SbC2N2H5F6 (P21/c): theory against experiment

### Volume
| source | value | notes |
|---|---|---|
| r²SCAN+rVV10 | 10.57 Å³/atom | calculated |
| r²SCAN+D4 | 10.86 Å³/atom | calculated |
| DFT (LDA) | 10.01 Å³/atom | calculated |
| rVV10 | 11.09 Å³/atom | calculated |
| HSE06+D3 | 11.43 Å³/atom | calculated |
| r²SCAN+D3(BJ) | 10.81 Å³/atom | calculated |
| PET-MAD-S 1.6+D3(BJ) (machine-learned potential) | 10.9 Å³/atom | calculated |
| lab | 11.39 Å³/atom | 143 K, diffraction |